Q: What does PET-OMat-S (machine-learned potential) give for chalcopyrite copper indium selenide (I-42d, No. 122) ((110) plane strained biaxially by +0.8%) (remark: without LO-TO splitting)?
A: The highest zone-center phonon frequency is 195 cm-1.
Experimentally, unstrained CuInSe2 (I-42d) has a highest zone-centre phonon of 212 cm⁻¹ (unpolarised far-infrared reflectivity).

Task: estimate the PET-MAD-S 1.6+D3(BJ) (machine-learned potential) result for Sc₂LaH₃At₆ (Cm, No. 8).
Answer: formation energy -1.1 eV/atom

Q: What does PET-MAD-S 1.6+D3(BJ) (machine-learned potential) give for TlLi₃I₄ (Cmmm, No. 65)?
A: The volume is 30 Å³/atom.

Q: What does optPBE-vdW give for InSb-IV (Cmcm) (remark: without LO-TO splitting)?
A: The highest zone-center phonon frequency is 146 cm-1.
In the lab, InSb (zincblende, F-43m) shows a highest zone-centre phonon of 179.6 cm⁻¹ (300 K, polarized micro-Raman).

Task: estimate the rev-vdW-DF2 result for palladium(IV) oxide (PdO₂) (P6₃mc, No. 186) ((0001) plane strained biaxially by +1%).
Answer: energy relative to the unstrained cell 2.327 meV/atom and mean in-plane stress, positive in tension 3.351 GPa

Q: What does PBEsol give for Mo6AgNi (Pm-3)?
A: The phonon-limited resistivity at 300 K is 48 μΩ cm.

Q: What does PBEsol give for AlIn₃P₃As (R3m, No. 160)?
A: The formation energy is -0.3 eV/atom.

Q: What does r2SCAN give for cadmoselite (cadmium(II) selenide) (sheared by +2.25% between the [1-100] and [0001] axes)?
A: The lowest optical phonon at the zone centre (negative if imaginary) is 33.96 cm⁻¹, the mean lattice thermal conductivity at 300 K is 7.378 W/(m K), the lattice thermal conductivity along the c axis at 300 K is 7.536 W/(m K) and the mean lattice thermal conductivity at 300 K with a single isotope of each element is 7.548 W/(m K).
Measurements on unstrained CdSe (P63mc) find a thermal conductivity of 9 W/(m K) (300 K, approximate). Measurements on unstrained CdSe (hexagonal, point group 6mm, P63mc) find a thermal conductivity of 6.9 W/(m K) (single crystal, along c, 293 K).

Q: What does r2SCAN give for TaAuO₃ (R-3c, No. 167)?
A: The mean electron effective mass is 0.42 m_e.

Q: What does HSE06 give for Pb₂PtNi (P-3m1, No. 164)?
A: The density of states within about 0.2 eV of the Fermi level is 0.356 states/eV per atom, the mean Fermi velocity is 10.84 10⁵ m/s, the shear modulus (Hill average) is 38.93 GPa, the Young's modulus (Hill average) is 104.0 GPa, the elastic constant C11 is 141.4 GPa and the elastic constant C12 is 87.44 GPa.

Q: What does r2SCAN give for ScNaSe₂ (P-3m1, No. 164)?
A: The density is 4.043 g/cm³, the mean distance to the nearest neighbour is 2.795 Å, the lattice constant a is 3.900 Å, the lattice constant c is 7.042 Å and the mean distance from the Sc site to its 6 nearest neighbours is 2.727 Å.

Task: estimate the BEEF-vdW result for In₂Cu (Fm-3m, No. 225).
Answer: density of states within about 0.2 eV of the Fermi level 0.373 states/eV per atom and mean Fermi velocity 12.20 10⁵ m/s